DFT-PBEsol predicts that potassium beryllium phosphide (KBeP) (No. 194) has a V/N of 20 Å³ per atom.
DFT-PBEsol gives lutetium tungsten oxide (Lu6WO12) (No. 148) a V/N of 13 Å³ per atom.
DFT-PBEsol predicts that manganese gold nitride (Mn3AuN) (No. 115) (-1.5% equibiaxial strain in (110)) has a V/N of 11 Å³ per atom.
DFT-PBEsol gives lutetium scandium aluminum oxide (Lu2ScAlO6) (No. 12) (-3% uniaxial deformation along [010]) a V/N of 11 Å³ per atom.
DFT (r2SCAN) predicts that Sn3Pb3C4Ge2 (No. 156) (under an applied pressure of 1 GPa) has a V/N of 21 Å³ per atom.
PET-MAD-S 1.6 (machine-learned potential) predicts that PbSiGe6 (No. 82) (-1.5% equibiaxial strain in (110)) has a V/N of 24 Å³ per atom.
WC gives double perovskite NaBa2O6I a V/N of 15 Å³ per atom.
PET-OMAD-S (machine-learned potential) predicts that Mo3GeSi5 (I4mm) (-1% biaxial strain in the (110) plane) has a V/N of 13 Å³ per atom.
Measurements on MnRh (Pm-3m) find a volume of 14.10 Å³/atom (diffraction). DFT-PBEsol predicts that intermetallic MnRh (No. 221) has a V/N of 13 Å³ per atom.
vdW-DF2 gives intermetallic YCu2AlGa (No. 107) (under an applied pressure of 20 GPa) a V/N of 16 Å³ per atom.
r²SCAN+rVV10 gives tungsten titanium telluride (WTiTe4) (No. 35) a V/N of 27 Å³ per atom.
rVV10 gives C2H3P (No. 36) a V/N of 13 Å³ per atom.
hybrid DFT (HSE06) predicts that niobium rhodium aluminum antimonide (Nb2Rh2AlSb) (No. 122) has a V/N of 18 Å³ per atom.
PET-OMat-S (machine-learned potential) predicts that Mg2ZnBN3 (P63/mmc) (-1.5% biaxial strain in the (0001) plane) has a V/N of 12 Å³ per atom.
PET-OMat-S+D3(BJ) (machine-learned potential) predicts that calcium manganese fluoride (CaMnF6) (No. 148) has a V/N of 14 Å³ per atom.
PET-OMat-S (machine-learned potential) predicts that V7Ru (I4/mmm) (-1.5% uniaxial strain along [001]) has a V/N of 13 Å³ per atom.
PET-OMAD-S+D3(BJ) (machine-learned potential) predicts that ScSiS3 (No. 162) has a V/N of 20 Å³ per atom.
Experiment gives C8H10N2 (P21/c) a volume of 9.35 Å³/atom (295 K, diffraction). r²SCAN+D3(BJ) predicts that C8H10N2 (No. 14) has a V/N of 9 Å³ per atom.
DFT-PBEsol predicts that CaAgTe2 (P4/mmm) has a V/N of 28 Å³ per atom.
PET-MAD-S 1.6 (machine-learned potential) gives intermetallic WMoRu5Ag (No. 38) (+2.4% equibiaxial strain in (001)) a V/N of 15 Å³ per atom.
r²SCAN+D3(BJ) gives Ga2BPAs2 (Imm2) (+3% biaxial strain in the (001) plane) a V/N of 19 Å³ per atom.
DFT (r2SCAN) predicts that Si5C2Sn3 (No. 8) (+1% uniaxial deformation along [010]) has a V/N of 19 Å³ per atom.
rev-vdW-DF2 gives lead phosphide (PbP) (No. 164) a V/N of 24 Å³ per atom.
DFT-PBEsol gives Cd2Zn3Se3Te2 (No. 160) a V/N of 27 Å³ per atom.